First-principles data

According to r²SCAN, monoclinic Ga2MgGeO6 (P2/c) has a formation energy from the elements of -2.16 eV per atom. At the r2SCAN+rVV10 level, monoclinic PNO5 (P2_1) shows a formation energy from the elements of -1.15 eV per atom. According to r2SCAN+rVV10, trigonal Mg2SbSe3Br (P-3m1) has a theoretical band gap of 1.20 eV. According to r2SCAN+rVV10, orthorhombic VMn2S3 (Pbcm) has a net spin moment of 0.00 μB/atom. According to G₀W₀@r2SCAN, triclinic SrRbSi2NH6F22 (P1) has a lowest direct E_g^QP (G0W0 from r2SCAN) of 10.63 eV and a G₀W₀/r²SCAN gap difference E_g(direct) − E_g(fundamental) of 0.00 eV. According to r2SCAN+DMFT at 600 K with a fixed double counting, paramagnetic, rhombohedral RhFe7Nb2Hf2 (R3m) (double counting: fixed, bands: r2scan, kelvin: 600) has a DMFT bandgap E_g in the PM phase of 0.0 eV, a maximum persistent local moment μ_loc (one Cartesian component, paramagnetic DMFT) of 0.84 μB and a highest DMFT-calculated instantaneous local moment along the quantization axis of 1.99 μB. In experiments on HfCuRbS3 (Cmcm), the band gap is 1.7 eV (powder, diffuse reflectance). At the HSE level, orthorhombic HfCuRbS3 (Cmcm) shows a theoretical smallest direct gap of 1.67 eV and a theoretical E_g (with SOC) of 1.66 eV. At the r2SCAN+rVV10 level, Al3Si4Sb3 (P3) shows an average volume per atom of 25.5 A^3/atom. At the r²SCAN level, monoclinic Au4SrS3 (P2_1/m) shows an average volume per atom of 23.6 A^3/atom. According to r2SCAN+U, monoclinic Ni2Cu2O5 (C2/m) has a net spin moment of 0.22 μB/atom. According to r²SCAN, Pd3In (P63/mmc) has a net spin moment of 0.00 μB/atom. According to r2SCAN+DMFT at 600 K, paramagnetic, Al2VO4 (P4122) (double counting: following, bands: r2scan, kelvin: 600) has a paramagnetic DFT+DMFT gap of 3.6 eV, a maximum persistent local moment μ_loc (one Cartesian component, paramagnetic DMFT) of 2.91 μB and a highest DMFT-calculated instantaneous local moment along the quantization axis of 2.98 μB. At the GGA-PBEsol level, MgFeGe (P4/nmm) shows a crystal density of 5.51 g/cm3, an E_hull (compound itself excluded from the hull) of 5 meV per atom and a N(E_F) of 0.29 per eV per atom. According to r2SCAN+U, Na10Cu6MgO12 (Cm) has a crystal density of 3.85 g/cm3. According to r²SCAN, hexagonal HgCuSm (P6_3/mmc) (remark: 4f moments left out) has a net spin moment of 0.00 μB/atom. According to r²SCAN, monoclinic CuBa4N3 (P2/m) has a crystal density of 5.08 g/cm3, an E_hull (compound itself excluded from the hull) of 87 meV per atom, a cohesive energy E_c of 3.79 eV per atom and a N(E_F) of 0.18 per eV per atom. At the r²SCAN level, rhombohedral Zn3W4 (R-3m) shows a formation energy from the elements of 0.24 eV per atom. When Ni0.75Pt0.25 (alloy) is measured, the saturation moment per atom is 0.44 μB. According to r²SCAN, Ni3Pt (P63/mmc) has a maximum magnetic moment on an individual atom of 0.88 μB, a magnetization of 0.69 T, a magnitude of the spin polarisation of the Fermi-level density of states of 69 % and a ferromagnetic stabilization energy relative to the lowest competing magnetic order of 48 meV per magnetic atom. According to r²SCAN, the (100) face of cubic Ni3ZnO4 (Pm-3m) has a surface energy γ of 1.05 J m-2. Measurements on Ca2Si (Pnma) find a density of 2.17 g/cm³ (PbCl2 type). At the r2SCAN+rVV10 level, orthorhombic Ca2Si (Pnma) shows a crystal density of 2.20 g/cm3, an E_hull (compound itself excluded from the hull) of -44 meV per atom and a cohesive energy E_c of 3.64 eV per atom. According to r²SCAN, tetragonal CuIrTi6 (P4mm) (remark: the magnetic order is undecided) has a net spin moment of 0.00 μB/atom. According to r2SCAN+rVV10, trigonal Rh2Mn2S5 (P3m1) has a maximum magnetic moment on an individual atom of 4.21 μB, a magnetization of 0.00 T and a ferromagnetic stabilization energy relative to the lowest competing magnetic order of -112 meV per magnetic atom. According to r2SCAN+U, monoclinic Ti5Ba2LiO13 (Cm) (remark: the magnetic order is undecided) has a maximum magnetic moment on an individual atom of 0.47 μB, a magnetization of 0.04 T and a ferromagnetic stabilization energy relative to the lowest competing magnetic order of 0.0 meV per magnetic atom. According to r2SCAN+U+rVV10, tetragonal CoO3CF (P4/nmm) has an average volume per atom of 12.0 A^3/atom. According to r²SCAN, monoclinic SnGaCa2N3 (P2_1/c) has an average volume per atom of 14.9 A^3/atom. According to r²SCAN, triclinic NbSc2MgO5N (P1) has an incompressibility of 173 GPa. According to r²SCAN, the (101) surface of PrNiGe3 (Cmmm) (no spin) has a workfunction of 3.69 eV. According to r²SCAN, tetragonal AlAgV2 (I4/mmm) has a formation energy from the elements of 0.10 eV per atom. According to r²SCAN, hexagonal Mn2Ge (P6_3/mmc) has a crystal density of 7.01 g/cm3, an E_hull (compound itself excluded from the hull) of 29 meV per atom, a cohesive energy E_c of 3.60 eV per atom and a N(E_F) of 0.41 per eV per atom. Experiment gives NiTe2O5 (Pnma) a volume of 14.20 Å³/atom (diffraction). At the r2SCAN+U level, orthorhombic NiTe2O5 (Pnma) shows an average volume per atom of 14.4 A^3/atom. At the r²SCAN level, tetragonal IrFe2Mn (P4/mmm) shows a crystal density of 11.60 g/cm3, a cohesive energy E_c of 5.11 eV per atom and a N(E_F) of 0.469 per eV per atom. According to a learned potential, on a structure that the potential relaxed and DFT didn't, hexagonal AlLiB4C4 (P6_3mc) has a mean atomic volume of the structure optimised with a machine-learned potential and not with DFT of 9.18 A^3/atom, a MLFF formation energy E_form of the MLFF-optimised structure without DFT re-optimisation of -0.192 eV per atom and a ΔE_MLIP vs. competing phases (MLIP-relaxed, not DFT-relaxed) of 53 meV per atom.